First-principles data

PBE predicts that Li3BIn (space group Pm-3m) (on the lattice of Sc3BIn) has a calculated bandgap energy of 0.00 eV.

HSE06 predicts that O2Ti-II (space group No. 60) has a calculated bandgap energy of 4.06 eV. As measured, O2Ti (Pbcn) has an optical gap of 3.18 eV (nanostructure, roughly, taken as an indirect gap, at an unstated temperature, by EELS and diffuse reflectance, on a nanocrystalline powder).

GLLB-SC predicts that cubic Cl3CsPb (space group No. 221) (biaxial ε∥ = +1.6%, (111) plane) has a calculated bandgap energy of 3.30 eV.

LDA predicts that delafossite AlCuO2 (space group No. 166) (biaxial ε∥ = -1.2%, (0001) plane) has a calculated bandgap energy of 1.99 eV.

PBE gives Bi2LuAlO6 (bismuth lutetium aluminum oxide) (space group No. 123) a calculated bandgap energy of 0.00 eV.

optB86b-vdW gives chalcopyrite CuGaTe2 (space group I-42d) (+1.5% uniaxial strain along [001], other dimensions held) (remark: doubtful: the gap is so narrow that the bands may be crossed or inverted) a calculated bandgap energy of 0.09 eV. In experiments on unstrained CuGaTe2 (chalcopyrite, I-42d), the band gap is 1.23 eV.

PBE gives TiVGe4 (space group F222) (-2.4% biaxial strain in the (001) plane) a calculated bandgap energy of 0.00 eV.

LAK gives VZr2N3 (space group P-3m1) (remark: doubtful) a calculated bandgap energy of 0.00 eV.

HSE06@PBE predicts that CuPt-type In0.5Ga0.5P (under biaxial strain of -3.6% in the (10-10) plane, other dimensions fixed) has a calculated bandgap energy of 1.46 eV. In experiments on unstrained In0.5Ga0.5P (CuPt-ordered, R3m), the band gap is 1.85 eV (298 K, ordered alloy, smallest gap observed).

PBE0@PBE predicts that GaAl2P3 (gallium aluminum phosphide) (space group No. 21) (biaxial ε∥ = -1%, (010) plane) has a calculated bandgap energy of 2.83 eV.

r2SCAN predicts that In4Br7 (indium bromide) (space group No. 166) has a calculated bandgap energy of 2.58 eV.

PBE gives RbHf2PCl6 (space group P4/mmm) a calculated bandgap energy of 0.00 eV.

PBE0@PBE predicts that ordered Sr0.5Ca1.5ZnAs2 (space group No. 38) has a calculated bandgap energy of 1.71 eV.

PBEsol predicts that InGa2AsBi2 (space group Cm) (on the lattice of InAl2AsBi2) has a calculated bandgap energy of 0.00 eV.

vdW-DF2 predicts that Ni4Ag5Sn3 intermetallic (space group No. 156) (at 1.5 gigapascals) has a calculated bandgap energy of 0.00 eV.

GLLB-SC predicts that NaNbO3 (sodium niobium oxide) (space group No. 160) (applied [1-100]–[11-20] shear of +6.75%) (remark: doubtful: the cells may differ in a second way, such as a distortion that only some of them made, so their differences needn't come from the stated change) has a calculated bandgap energy of 4.25 eV. When unstrained NaNbO3 (perovskite, Pbcm) is measured, the band gap is 3.3 eV.

HSE06 gives PbSnI4 (lead tin iodide) (space group No. 166) (under biaxial strain of +1.5% in the (0001) plane, other dimensions fixed) a calculated bandgap energy of 2.57 eV.

PBEsol gives ZrTaC2 (zirconium tantalum carbide) (space group No. 166) (+1% [0001] uniaxial strain) a calculated bandgap energy of 0.00 eV.

WC gives CoFe intermetallic (space group No. 187) (biaxial ε∥ = -1.5%, (0001) plane) a calculated bandgap energy of 0.00 eV. In experiments on unstrained CoFe (phase not stated), the band gap is 0 eV (metallic, no gap).

HSE06@PBE predicts that RbLaS2 (space group R-3m) (+2.4% biaxial strain in the (10-10) plane, other dimensions held) has a calculated bandgap energy of 3.55 eV. Measurements on RbLaS2 (R-3m) find an optical gap of 3.84 eV (at room temperature, from photoluminescence excitation spectra, on an Eu-doped single crystal).

PBE+D3 gives AlBP2 (space group No. 156) (in the GaBP2 lattice) a calculated bandgap energy of 0.48 eV.

WC predicts that a 2D slab of AgCrP2Se6 (uniaxial strain of +3.6% in the sheet plane, transverse to the shortest primitive vector) has a calculated bandgap energy of 0.86 eV.

GFN1-xTB (tight binding) predicts that GeSi2N4 (space group P21/m) (+2% biaxial strain in the (001) plane) has a calculated bandgap energy of 3.46 eV.

HSE06 gives ordered Mg0.5Cd0.5Cu2SiSe4 (space group No. 6) (biaxial ε∥ = +2%, (001) plane) a calculated bandgap energy of 1.72 eV.